First-principles data

Crystal; Symmetry; System; Method; Remark; Result; experiment
TaAsO5; P4/nmm; -; r2SCAN; -; "average ε_∞ 3.967; direction-averaged n(0) 1.992; Δn (n_e − n_o) 0.034"; -
Ta5Ru; Cmmm, No. 65; -; PBEsol; -; compression modulus 230 GPa; -
Zr2In; P63/mmc, No. 194; -; PBEsol; without LO-TO splitting; highest-frequency Γ mode without LO–TO splitting 207 cm^-1; -
PbCd3Te4; Cm, No. 8; -; HSE06; -; ΔE_f -0.48 eV per atom; -
roquesite (CuInS2); -; +1.5% biaxial strain parallel to (001); PBEsol; -; "lowest zone-centre optic mode frequency (negative when imaginary) 72.48 cm^-1; mean phonon thermal conductivity κ_ph at a temperature of 300 K 11.23 W m⁻¹ K⁻¹; phonon thermal conductivity perpendicular to the c-axis at room temperature 11.43 W m⁻¹ K⁻¹; lattice thermal conductivity κ_L along c at room temperature 10.83 W m⁻¹ K⁻¹; orientation-averaged phonon thermal conductivity at room temperature for isotopically pure material 11.29 W m⁻¹ K⁻¹"; unstrained CuInS2 (chalcopyrite, I-42d): thermal conductivity = 0.037 W/(cm K)
La2OTe2; Ibam, No. 72; -; PBEsol; -; atomic volume 27.2 Å^3/atom; -
Sr2AlVO6; Fm-3m, No. 225; -; r2SCAN; doubtful; electron effective mass m* 1.32 m₀; -
TaPt3; Pm-3m, No. 221; -; r²SCAN+SOC; -; atomic volume 15.6 Å^3/atom; TaPt3 (Pmmn): volume = 15.39 Å³/atom (diffraction)
PbNb2O6; C2/m, No. 12; -; DD-PBE0+SOC; -; calculated lowest direct bandgap 4.348 eV; -
Ti4ZnC2S; P-6m2, No. 187; -; HSE06; -; calculated E_gap 0.00 eV; -
Y2RuMg; P4/mmm, No. 123; -; OFR2; -; "DOS within ~0.2 eV of E_F 0.674 states/eV per atom; mean magnitude of the group velocity on the Fermi surface 3.436 10⁵ m/s"; -
Ag2CaGeCl6; R3, No. 146; -; HSE06; -; calculated E_gap 4.51 eV; -
K2SrSnTe4; I-42m; -; r2SCAN; -; orientationally averaged effective hole mass (harmonic average) 0.928 m₀; -
Fe3Ge; Pm-3n, No. 223; -; HSE06; -; magnetic moment per atom 2.10 μB per atom; Fe3Ge (Ni3Sn type, P63/mmc): saturation moment per atom = 1.43 μB
Cd2HgZnSe4; Cm, No. 8; -1.6% biaxial strain parallel to (001); r2SCAN; -; atomic volume 27.0 Å^3/atom; -
ZnLi2SiS4; Pmn21, No. 31; -; r2SCAN; -; total (electronic + ionic) dielectric constant 7.0; -
Zr2MgIn; I4/mmm, No. 139; -; MACE-MPA-0 (machine-learned potential); -; "Voigt–Reuss–Hill shear modulus 42.78 GPa; VRH-averaged elastic modulus E 109.8 GPa; c11 126.7 GPa; c12 70.47 GPa; c13 69.17 GPa; c33 97.87 GPa"; -
Sn3MgO4; Amm2; -; HSE06; -; calculated E_gap 1.48 eV; -
AuSb2; Pnnm, No. 58; -; r²SCAN+SOC; -; atomic volume 26.4 Å^3/atom; AuSb2 (Fm-3m): volume = 24.57 Å³/atom (diffraction)
Fr2CuAgTiS4; C222, No. 21; -; r2SCAN; without LO-TO splitting; highest-frequency Γ mode without LO–TO splitting 419 cm^-1; -
Cs2BaSrF6; Fm-3m, No. 225; -; PBEsol; -; electron effective mass m* 0.47 m₀; -
Sr4Zn; Pm-3m, No. 221; at the lattice parameters of Sr4Ag; HSE06; without LO-TO splitting; highest-frequency Γ mode without LO–TO splitting 148 cm^-1; -
TaNiSi; F-43m; -; r2SCAN; doubtful; "EPC constant λ 1.207; electronic mean free path ℓ at room temperature 1.468 nm"; -
Ba2MgBi2; Cmc21, No. 36; -; GLLB-SC; -; calculated E_gap 1.26 eV; -
PbO; Imm2, No. 44; +1.6% biaxial (001) strain at constant perpendicular cell length; HSE06; -; calculated E_gap 2.08 eV; unstrained PbO (α-PbO litharge, tetragonal, P4/nmm): band gap = 1.92 eV
TaMoGa; I4mm, No. 107; -; LDA; -; ΔE_f -0.19 eV per atom; -
ScLiZnAl; F-43m, No. 216; -; PET-OMAD-S (machine-learned potential); -; compression modulus 68 GPa; -
Sn4Se3Te; R-3m, No. 166; -0.75% biaxial strain parallel to (0001); PET-OMat-S (machine-learned potential); without LO-TO splitting; highest-frequency Γ mode without LO–TO splitting 156 cm^-1; -
FeCo2AlC; P4/mmm, No. 123; -1% biaxial strain parallel to (100); r2SCAN; -; magnetic moment per atom 0.78 μB per atom; -
ZrSiC2; P63mc, No. 186; -; LDA; doubtful: it includes the strain energy of another functional's geometry; ΔE_f 0.03 eV per atom; -
SrInN; P4/nmm, No. 129; -; HSE12s; -; calculated E_gap 0.00 eV; -
ZnAlSbS; R3m; -; MGGAC; -; electron effective mass m* 0.22 m₀; -